{"compound": "MgNi2Si2", "space_group": "I4/mmm", "method": "TM", "N(E) within ~0.2 eV of EF [states/eV per atom]": 0.508}
{"compound": "GaGeIO6", "space_group": "P312", "method": "r2SCAN", "hole conductivity effective mass (directional harmonic mean) [m0]": 0.560}
{"compound": "ordered Mg0.5Cd0.5GeP2", "space_group": "I-4", "method": "PBEsol", "static refractive index n(0) averaged over directions": 3.335}
{"compound": "Ru2AgCu5", "space_group": "P4/mmm", "method": "HSE06", "theoretical Eg [eV]": 0.00}
{"compound": "wurtzite GaN", "system": "[1-100] axis strained uniaxially by -1.2%", "lab value": "unstrained GaN (P63mc): volume 11.52 Å³/atom (diffraction)", "method": "PBEsol+D3", "mean atomic volume [Å³/atom]": 11.3}
{"compound": "Te2Se", "space_group": "R3m", "system": "+2.4% biaxial strain in the (0001) plane", "method": "r2SCAN+D3(BJ)", "softest optical mode frequency at q = 0 (negative if unstable) [cm-1]": 70.52}
{"compound": "TiW2C2", "space_group": "Immm", "method": "r2SCAN+rVV10", "mean atomic volume [Å³/atom]": 11.6}
{"compound": "Mg4SnSe2Te3", "space_group": "R3m", "system": "+2% (0001) biaxial strain, out-of-plane dimension fixed", "method": "PET-OMat-S (machine-learned potential)", "remark": "without LO-TO splitting", "top zone-centre optical mode [cm-1]": 264}
{"compound": "Mg2SiO4", "space_group": "Fd-3m", "system": "-3.6% (001) biaxial strain", "lab value": "unstrained Mg2SiO4 (forsterite, Pnma): band gap 8.7 eV (300 K, normal-incidence specular reflectance)", "method": "r2SCAN+D3(BJ)", "theoretical lowest direct band-gap energy E_dir [eV]": 6.477}
{"compound": "ordered Pb2BeS1.5Se1.5", "space_group": "C2/m", "method": "rVV10", "conduction-band effective mass [m0]": 0.24}
{"compound": "Zr4TiNbN6", "space_group": "P3m1", "method": "HSE06", "N(E) within ~0.4 eV of EF [states/eV per atom]": 0.317}
{"compound": "ordered Ba0.5Ca0.5AgBi", "space_group": "C2/m", "method": "r2SCAN", "N(E) within ~0.4 eV of EF [states/eV per atom]": 0.074}